Calculated properties

| crystal | space group | system | method | remark | result | experiment |
|---|---|---|---|---|---|---|
| Ca2Rh | Fm-3m | (111) surface, 3.9 Å film | HSEsol | - | density of states within about 0.2 eV of the Fermi energy 0.621 states/eV per atom | - |
| Pd3Bi | Pmma | neutral Pd vacancy (site 3 of 4), 32-atom cell, Bi-rich | MACE-MPA-0 (machine-learned potential) | - | formation energy 0.24 eV | - |
| LaNi9In2 | P4/mbm | (100) surface plane, film thickness 4.1 Å | HSE06 hybrid DFT | doubtful | WF 4.22 eV | - |
| NbWMo2Te8 | P-6m2 | S substituting for Te (site 1 of 4), 1 in 32 | r2SCAN+rVV10 | - | a-axis lattice constant 3.564 angstrom; c 28.21 angstrom; ⟨dNN⟩ (dopant site, 3-fold coordination) 2.430 angstrom; change in cell volume per atom -0.841 % | - |
| YbFe2Ge2 | I4/mmm | (100) surface plane, film thickness 5.8 Å | HSE06 hybrid DFT | doubtful | WF 3.83 eV | - |
| Ga3PAs2 | Cmc2_1 | (110) surface plane, film thickness 11.6 Å | r2SCAN+SOC | doubtful: it includes the strain energy of another functional's geometry | E_surf 0.67 J m⁻² | - |
| Ta2RuCo2Ni3 | Amm2 | - | N12 | - | computed band gap 0.00 eV | - |
| ordered HfTa0.5Nb0.5Ge | Immm | - | DFT (PBEsol) | - | mean atomic volume 17.9 Å³ per atom | - |
| ordered Cd0.2Zn0.8Se0.4Te0.6 | Cm | - | DFT (PBEsol) | - | lowest zone-center optical phonon frequency (negative if imaginary) 40.67 cm-1 | - |
| Ca2AgAl7 | C222 | substitutional Cd impurity at the Al site (site 4 of 5), on 1 of 21 sublattice sites | EV93 | - | density of states within about 0.4 eV of the Fermi energy 0.279 states/eV per atom | - |
| Mg4Pd5Au | P4/mmm | (101) surface plane, film thickness 12.6 Å | r2SCAN meta-GGA | - | E_surf 1.46 J m⁻² | - |
| Sc4AsBi3 | Cmmm | neutral Bi-site vacancy (site 1 of 2), calculated in a cell of 32 atoms | HSE06 hybrid DFT | - | density of states within about 0.4 eV of the Fermi energy 0.327 states/eV per atom | - |
| Ta2WVS8 | P-6m2 | Bi substituting for Ta, 1 in 6 | HISS | - | highest spin moment of any atom 1.249 μ_B | - |
| TaW3Se6Te2 | P-6m2 | substitutional Nb impurity at the W site (next to 3 Se and 3 Te), on 1 of 9 sublattice sites | rev-vdW-DF2 | - | density of states within about 0.4 eV of the Fermi energy 0.364 states/eV per atom | - |
| Zr4CuAs | P4/mcc | (101) surface, 6.2 Å film | DFT-LDA | - | computed band gap 0.00 eV | - |
| SrThBr6 | - | substitutional I impurity at the Br site (next to 2 Th) in a sheet, on 1 of 24 sublattice sites | HSE06 hybrid DFT | doubtful | CBM depth below vacuum 3.54 eV | - |
| MnPt4Ni5 | P4/m | neutral Pt-site vacancy, calculated in a cell of 30 atoms | DFT (PBEsol) | - | density of states within about 0.4 eV of the Fermi energy 1.385 states/eV per atom; DOS spin polarization near EF -17.93 %; M_tot per cell 22.25 μ_B; highest spin moment of any atom 3.386 μ_B | - |
| Ga7AsSb6 | Imm2 | substitutional S impurity at the Sb site (site 3 of 3), on 1 of 12 sublattice sites | HSE06 hybrid DFT | doubtful | substitutional energy 0.32 eV | - |
| Rb2FeI4 | P2_1 | substitutional Cl impurity at the I site (site 1 of 4), on 1 of 16 sublattice sites | vdW-DF-cx | - | computed largest gap near EF 1.015 eV; computed ε(lowest unoccupied) − ε(highest occupied) 0.000 eV | - |
| ordered Hg0.4Zn0.6Te | Cm | (010) surface plane, film thickness 6.6 Å | HSE06 hybrid DFT | - | E_vac − E_VBM 5.58 eV | - |
| Sc2Co3Si | P6_3/mmc | (10-10) surface plane, film thickness 4.3 Å | r2SCAN meta-GGA | doubtful: it includes the strain energy of another functional's geometry | E_surf 1.89 J m⁻² | - |
| GaAsO4 | C2221 | (110) surface, 10.0 Å film | optPBE-vdW | - | CBM depth below vacuum 5.15 eV | - |
| Pb2SeTe | Pmmn | (100) surface, 17.7 Å film | HSE06 hybrid DFT | doubtful | E_surf 0.21 J m⁻² | - |
| Y5Sn3 | I4/mcm | - | DFT-LDA | doubtful: it includes the strain energy of another functional's geometry | formation energy from the elements -0.75 eV/atom | Y5Sn3 (P63/mcm): formation enthalpy = -582.4 kJ/mol (calorimetry) |
| InSe | - | two-dimensional crystal | r2SCAN meta-GGA | - | CBM depth below vacuum 4.27 eV | - |
| TiNiSi-type MnNiGe | - | (010) surface plane, film thickness 3.6 Å | HSE06 hybrid DFT | - | magnetization M 1.34 μB/atom | - |
| NiAs-type SnCu | P6_3/mmc | substitutional Sb impurity at the Cu site, on 1 of 16 sublattice sites | DFT (PBEsol) | - | substitutional energy 1.26 eV | - |
| Sc2Hf2Co3 | R-3m | (10-11) surface plane, film thickness 11.2 Å | OFR2 | doubtful: it includes the strain energy of another functional's geometry | E_surf 1.85 J m⁻² | - |
| W2V2S7Se | P3m1 | Cl substituting for S (site 6 of 7), 1 in 21 | r2SCAN+D3(BJ) | doubtful: it includes the strain energy of another functional's geometry | substitutional energy -0.38 eV | - |
| Th3P4-type Pa3As4 | - | neutral As-site vacancy, calculated in a cell of 28 atoms | r2SCAN meta-GGA | - | density of states within about 0.4 eV of the Fermi energy 1.845 states/eV per atom | - |
| Si3C | R3 | neutral C-site vacancy (site 1 of 3), calculated in a cell of 48 atoms | r2SCAN meta-GGA | - | average displacement of first-nearest-neighbor atoms away from the defect site -0.084 angstrom; maximum displacement of a host atom from its unrelaxed position 0.800 angstrom | - |
| Ti4SiC2S | P-6m2 | (11-20) surface plane, film thickness 7.7 Å | DFT (PBEsol) | - | density of states within about 0.2 eV of the Fermi energy 0.509 states/eV per atom | - |